{"compound": "AgAl2Co(110)", "space_group": "No. 123", "system": "6.1 Å film", "method": "LDA", "net magnetic moment [μB/atom]": 0.05}
{"compound": "CrB4 (chromium tetraboride)", "space_group": "No. 58", "system": "(010) slab, 10.9 Å film", "method": "PBEsol", "surface energy [J/m2]": 4.49}
{"compound": "2H-WS2", "space_group": "P63/mmc", "system": "sheet, 5 layers", "method": "r²SCAN+rVV10", "ionization energy [eV]": 5.35, "observed": "WS2 (R3m): ionisation energy = 5.74 eV (film, 1 layer)"}
{"compound": "CNV2(110)", "space_group": "No. 123", "system": "10.3 Å film", "method": "PBEsol", "remark": "doubtful: it includes the strain energy of another functional's geometry", "surface energy [J/m2]": 1.40}
{"compound": "γ-TiAl", "space_group": "P4/mmm", "system": "(101) surface, 11.5 Å film", "method": "LDA", "work function [eV]": 4.49}
{"compound": "Hf2IPSi2", "space_group": "No. 99", "system": "neutral vacancy on the Si sublattice, 24-atom cell, from the pure elements", "method": "PBEsol", "formation energy [eV]": 2.36}
{"compound": "AlPO4", "space_group": "I-4", "system": "(100) surface, 7.6 Å film", "method": "PBEsol", "calculated band gap [eV]": 3.78, "observed": "bulk AlPO4 (phase not stated): optical gap = 8.1 eV"}
{"compound": "N5Sc4Y", "space_group": "No. 71", "system": "neutral Y antisite on the Sc site (site 1 of 2), 30-atom cell", "method": "PBE", "mean outward shift of the defect site's first shell of neighbours [Å]": 0.068, "largest shift of a host atom [Å]": 0.073}
{"compound": "Ag4HfPb2Se8Sn", "space_group": "No. 5", "method": "PBE", "mean electron effective mass [m_e]": 0.61}
{"compound": "AlGaHfMoO8", "space_group": "No. 8", "method": "SCAN", "remark": "doubtful: it includes the strain energy of another functional's geometry", "formation energy [eV/atom]": -2.75}
{"compound": "ZnSnO3", "space_group": "C2/m", "method": "MACE-MPA-0+D3(BJ) (machine-learned potential)", "bulk modulus [GPa]": 128}
{"compound": "Mg2Te5Zn3", "space_group": "No. 160", "method": "r²SCAN+D4", "volume [Å³/atom]": 30.2}
{"compound": "Ga3AlP3As", "space_group": "Cm", "system": "(010) surface, 3.9 Å film", "method": "PBE", "electron affinity [eV]": 3.70}
{"compound": "C15 cerium dialuminide", "system": "neutral vacancy on the Ce sublattice, 24-atom cell", "method": "PBE", "remark": "doubtful", "net spin moment of the cell [μB]": 6.368}
{"compound": "N3NbTi2", "space_group": "No. 139", "method": "PBE", "density of states within about 0.2 eV of the Fermi level [states/eV per atom]": 0.425}
{"compound": "rutile titanium dioxide(100)", "system": "11.5 Å film", "method": "PW91", "remark": "doubtful: it includes the strain energy of another functional's geometry", "surface energy [J/m2]": 0.65, "observed": "TiO2 (rutile, P42/mnm): mean surface energy = 2.2 J/m² (anhydrous surface)"}
{"compound": "Bi2Te3 (bismuth telluride)", "space_group": "No. 166", "system": "2D sheet, 2 layers", "method": "HSE06", "calculated smallest direct gap [eV]": 0.900, "observed": "bulk Bi2Te3 (R-3m): smallest direct gap = 0.18 eV"}
{"compound": "Ga2In4S5Se", "system": "2D sheet", "method": "SCAN", "remark": "doubtful: it includes the strain energy of another functional's geometry", "energy of mixing from In2GaSe3 and In2GaS3 as such sheets [meV/atom]": -0.513}
{"compound": "HfS2 (hafnium disulfide)", "space_group": "No. 194", "system": "2D sheet, 4 layers", "method": "LDA", "electron affinity [eV]": 6.30}
{"compound": "beta-lutetium pyrosilicate(110)", "system": "5.3 Å film", "method": "PBEsol", "surface energy [J/m2]": 1.17}
{"compound": "MgZn3O4", "space_group": "P3m1", "system": "(11-20) surface, 8.2 Å film", "method": "r²SCAN+rVV10", "ionization energy [eV]": 5.94}
{"compound": "1T-PtSSe", "system": "2D sheet, 1 layer", "method": "PBE+D3(BJ)", "mean distance to the nearest neighbour [Å]": 2.444, "height between the outermost atoms [Å]": 2.572, "lattice constant a [Å]": 3.622}
{"compound": "Ag3PbSi2Y3", "space_group": "No. 174", "method": "PBE", "remark": "doubtful: the average over energy may be far from the value at the Fermi level itself, and can even change the other way", "density of states within about 0.4 eV of the Fermi level [states/eV per atom]": 0.238}
{"compound": "A15 Mo3Pt", "system": "Au at the Pt position, 25% Au", "method": "PBEsol", "lattice constant a [Å]": 4.967, "mean distance from the doped site to its 12 nearest neighbours [Å]": 2.789, "change in volume per atom [%]": 0.564}
{"compound": "T′-lanthanum cuprate(100)", "space_group": "No. 139", "system": "9.9 Å film", "method": "optB88-vdW", "work function [eV]": 4.48}
{"compound": "Al4As3P", "space_group": "No. 25", "system": "neutral Al antisite on the P site, under -2.4% of biaxial strain in the (001) plane, 32-atom cell, from the pure elements", "method": "r2SCAN", "remark": "doubtful: it includes the strain energy of another functional's geometry", "formation energy [eV]": 4.72}
{"compound": "Al3CuPt", "space_group": "No. 156", "system": "Fe at the Pt position, under +2% of biaxial strain in the (0001) plane, 1 in 9", "method": "r2SCAN", "remark": "doubtful", "substitution energy [eV]": 1.97}
{"compound": "IrTe2", "system": "(100) film, about 10 Å thick", "method": "r2SCAN", "work function [eV]": 4.86}
{"compound": "CoGeIrSi", "system": "(100)-oriented film, about 14 Å thick (on the ordered crystal's own axes)", "method": "r2SCAN", "work function [eV]": 4.64}
{"compound": "VCrO2Br2", "system": "sheet", "method": "PBE", "remark": "doubtful", "net magnetic moment [μB/atom]": 0.83}
{"compound": "Ni4Pd", "space_group": "No. 12", "method": "SevenNet-0 (machine-learned potential)", "lowest optical phonon at the zone centre (negative if imaginary) [cm⁻¹]": 101.2}
{"compound": "LaNiC2", "space_group": "Amm2", "system": "(010) surface, 4.6 Å film", "method": "PBE", "surface energy [J/m2]": 1.53}